Simulation summary

HSE06 run on rhombohedral Cs2PbLa2S5 in R3m finished: computed E_g (direct) = 2.41 eV
HSE06 run on CsLi2SbS4 in I-42m finished: computed E_g (direct) = 3.37 eV
r2SCAN+rVV10 run on trigonal Ba2Fe(CN)6 in P-3 finished: computed E_g (direct) = 4.38 eV
HSE06 run on Sc2Se3 in Fddd finished: computed E_g (direct) = 1.39 eV; vs expt.: band gap 2.13 eV
PBE run on Cs5TlTe3 in Cm finished: computed E_g (direct) = 2.02 eV
r2SCAN run on rhombohedral Fe2(NH3)2O3 in R32 finished: computed E_g (direct) = 2.59 eV
r2SCAN+U run on Cr2F5 in Imma finished: computed E_g (direct) = 2.50 eV
HSE06 run on γ-copper monoiodide in F-43m finished: computed E_g (direct) = 2.67 eV; vs expt.: band gap 2.95 eV (298 K)
r2SCAN run on rhombohedral Li2CoVO4 in R-3m finished: computed E_g (direct) = 0.62 eV
r2SCAN run on monoclinic Na3TlCeO5 in C2/m finished: computed E_g (direct) = 2.30 eV
r2SCAN+U run on PbCo(TeO3)2 in P21 finished: computed E_g (direct) = 3.17 eV
HSE06 run on orthorhombic YAcS3 in Pnma finished: computed E_g (direct) = 1.91 eV
PBE run on Ba2TmNbO6 in Fm-3m (remark: 4f levels left out) finished: computed E_g (direct) = 3.04 eV
HSE06 run on KAgPtF6 in P3m1 finished: computed E_g (direct) = 4.58 eV
r2SCAN+U run on rhombohedral Ba2BiFeO6 in R-3m finished: computed E_g (direct) = 1.42 eV
PBE run on Lu2O2S in P-3m1 finished: computed E_g (direct) = 3.13 eV; vs expt.: optical gap 4.48 eV (at an unstated temperature, by diffuse reflectance, on a powder)
HSE06 run on cubic K2HgPdF6 in Fm-3m finished: computed E_g (direct) = 2.66 eV
HSE06 run on LiAl(CO3)2 in C2/c finished: computed E_g (direct) = 7.04 eV
HSE06 run on tetragonal dysprosium oxide telluride in I4/mmm (remark: 4f levels left out) finished: computed E_g (direct) = 2.99 eV
HSEsol run on tetragonal CsScTe2 in I-42d finished: computed E_g (direct) = 2.92 eV, theoretical density = 4.09 g/cm³
HSEsol run on tetragonal ordered Ge0.5Si0.5C in I-42d finished: computed E_g (direct) = 2.28 eV, theoretical density = 4.75 g/cm³, E_hull (compound itself excluded from the hull) = 175 meV atom⁻¹
r2SCAN run on K4V2O7 in C2/m finished: computed E_g (direct) = 3.92 eV
HSE06 run on orthorhombic TeSeO3 in Pnma finished: computed E_g (direct) = 1.79 eV
HSE06 run on hexagonal LuHSe in P-6m2 finished: computed E_g (direct) = 2.70 eV